First-principles data

InAlO3 in R-3c (on the lattice of YAlO3) was studied in HSE06@PBE, where its calculated direct gap E_g,dir equals 3.472 eV. MgCdCu₄O₆ in Cm, #8 was studied in DFT (PBEsol), where its mean density of states in a window of roughly ±0.4 eV centred on E_F equals 0.848 states/eV per atom and its maximum local spin moment equals 0.003 μB. Within DFT (PBEsol), Sr2NbTiO6 in P4/mmm is found to have a wavenumber of the lowest-lying optical phonon at the Brillouin zone centre (negative if imaginary) of 87.01 cm-1. AuInSn₂ in P3̄m1, #164 was studied in DFT (PBE), where its mean density of states in a window of roughly ±0.2 eV centred on E_F equals 0.375 states/eV per atom, its mean Fermi velocity ⟨v_F⟩ equals 9.054 10⁵ m/s, its modulus of rigidity (Hill average) equals 11.47 GPa, its aggregate Young's modulus Y (VRH) equals 31.36 GPa, its C11 equals 63.95 GPa and its C12 equals 36.90 GPa. Within DFT (PBEsol), Ga₂Al₂SiO₈ in Cm, #8 (biaxially strained by +1.5% in the (001) plane) is found to have a directionally averaged hole effective mass (harmonic mean) of 3.389 m0, a total energy per atom referenced to zero strain of 4.696 meV per atom and a mean in-plane stress (negative in compression) of 5.306 GPa. Within MACE-MPA-0+D3(BJ) (machine-learned potential), Cs₆OBr₄ in R3̄c, #167 is found to have a formation energy of -1.83 eV atom⁻¹. Cu₃Ni in I4/mmm, #139 (uniaxially strained by +2% along [100], zero transverse strain) was studied in DFT (PBEsol) (remark: doubtful: the average over energy may be far from the value at the Fermi level itself, and can even change the other way), where its mean density of states in a window of roughly ±0.2 eV centred on E_F equals 0.462 states/eV per atom. Within MACE-MPA-0 (machine-learned potential), InGaAs₂ in P3m1, #156 (biaxially strained by -0.8% in the (0001) plane) is found to have a total energy per atom referenced to zero strain of 1.230 meV per atom and a mean in-plane stress (negative in compression) of -0.930 GPa. Ba₂ZrTiO₆ in P4/mmm, #123 (uniaxially strained by +2% along [001], zero transverse strain) was studied in PET-MAD-S 1.6+D3(BJ) (machine-learned potential), where its total energy per atom referenced to zero strain equals 5.013 meV per atom and its uniaxial stress σ (positive in tension) equals 5.661 GPa. Within PBE+D3(BJ), H₄CaMgO₄ in C2/m, #12 is found to have a wavenumber of the lowest-lying optical phonon at the Brillouin zone centre (negative if imaginary) of -327.6 cm-1, an average high-frequency dielectric constant of 2.715 and a directionally averaged long-wavelength refractive index of 1.648. Li₂TaNbO₆ in P4/mmm, #123 was studied in mBJ (remark: doubtful), where its directionally averaged hole effective mass (harmonic mean) equals 1.832 m0. Within MACE-MPA-0 (machine-learned potential), FeCo2CSn in P4/mmm is found to have a modulus of rigidity (Hill average) of 94.12 GPa, an aggregate Young's modulus Y (VRH) of 247.1 GPa, a C11 of 391.5 GPa, a C12 of 130.4 GPa, a C13 of 136.0 GPa and a C33 of 390.8 GPa. ScAlN2 in R3m was studied in DFT (PBEsol) (remark: without LO-TO splitting), where its top zone-centre optical mode equals 687 cm-1. Within DFT-LDA, ScInN₂ in P4/mmm, #123 is found to have a compression modulus of 208 GPa. AuBi₂ in Fm3̄m, #225 (fixed AuIn₂ cell) was studied in DFT (PBE), where its mean density of states in a window of roughly ±0.2 eV centred on E_F equals 0.229 states/eV per atom, its mean Fermi velocity ⟨v_F⟩ equals 14.24 10⁵ m/s, its modulus of rigidity (Hill average) equals 7.44 GPa, its aggregate Young's modulus Y (VRH) equals 21.93 GPa, its C11 equals 171.1 GPa and its C12 equals 124.5 GPa. Within r2SCAN meta-GGA, HfSiO₄ in Imm2, #44 (at 7.5 GPa) is found to have an a of 5.688 Å, a lattice constant b of 7.894 Å, a c lattice constant of 9.317 Å, a crystallographic density D_x of 4.296 g/cm^3, an average nearest-neighbor distance ⟨d_NN⟩ of 1.673 Å and a mean bond length between the Hf site and its 4 nearest neighbours of 1.917 Å. Experiment gives HfSiO4 (hafnon, zircon type, I41/amd) at ambient pressure a density of 7 g/cm³. Within DFT-LDA, Ga₅AlP₆ in P3m1, #156 (uniaxial strain ε = -0.5% along [11̄00]) is found to have a calculated E_gap of 1.25 eV. Within r2SCAN meta-GGA, CoSi in Pmmn, #59 is found to have a DOS at the Fermi level of 0.348 states/eV per atom, a mean Fermi velocity ⟨v_F⟩ of 4.293 10⁵ m/s, a degree of spin polarisation around E_F of -13.49 % and a maximum local spin moment of 0.620 μB. ScTaS₂ in P3̄m1, #164 (under biaxial strain of +4.5% in the (112̄0) plane, other dimensions fixed) was studied in SevenNet-l3i5 (machine-learned potential), where its total energy per atom referenced to zero strain equals 56.87 meV per atom and its mean in-plane stress (negative in compression) equals 10.88 GPa. A sheet of TaMoTe4 was studied in r2SCAN meta-GGA, where its vacuum work function equals 5.10 eV. Within PBE+U, TiSiO₄ in Cmmm, #65 (biaxially strained by -0.75% in the (010) plane) is found to have a calculated E_gap of 1.46 eV. RuPtCu₂Al₈ in C222, #21 (biaxially strained by -1.5% in the (001) plane) was studied in TPSS, where its mean density of states in a window of roughly ±0.4 eV centred on E_F equals 0.411 states/eV per atom. ScRuFe₂O₆ in R3, #146 (sheared by +0.75% between the [0001] and [112̄0] axes) was studied in DFT (PBEsol), where its average nearest-neighbor distance ⟨d_NN⟩ equals 1.949 Å, its min. O–1NN distance equals 1.900 Å and its maximum first-shell O–neighbour separation r_max equals 2.176 Å. HgZn3S4 in P3m1 (+2.25% shear strain between [1-100] and [11-20]) was studied in WC, where its calculated direct gap E_g,dir equals 0.769 eV. Sc₂GaAlO₆ in R3, #146 was studied in DFT (PBEsol), where its electron effective mass m* equals 0.70 m0. In₂Al₃As₅ in C2, #5 was studied in PBE+D3(BJ), where its directionally averaged hole effective mass (harmonic mean) equals 0.163 m0. Within DFT (PBEsol), AlGaP₂ in P4̄m2, #115 is found to have a cell volume per atom of 20.3 Å³/atom. Within LAK, CaAgGaSb₂ in P3m1, #156 (biaxially strained by +2% in the (0001) plane) is found to have a mean density of states in a window of roughly ±0.2 eV centred on E_F of 0.219 states/eV per atom. Within SCAN, cementite-type Fe₃B (remark: doubtful: it includes the strain energy of another functional's geometry) is found to have a formation energy of -0.21 eV atom⁻¹. Within DFT (PBE), h-BN in P63/mmc (-0.8% uniaxial strain along [11-20]) (remark: doubtful: the cell may not be fully relaxed) is found to have a directionally averaged hole effective mass (harmonic mean) of 0.942 m0. Within LAK, LiMgPt4 in P-6 (+3.6% biaxial strain in the (0001) plane, other dimensions held) is found to have a mean density of states in a window of roughly ±0.2 eV centred on E_F of 0.498 states/eV per atom. Ge4SSe3 in Pmc21 (-3% uniaxial strain along [100]) was studied in HSE06@PBE, where its calculated E_gap equals 1.30 eV. When GeS0.25Se0.75 (alloy, Pnma) is measured, the band gap is 1.27 eV (nanostructure, diffuse reflectance).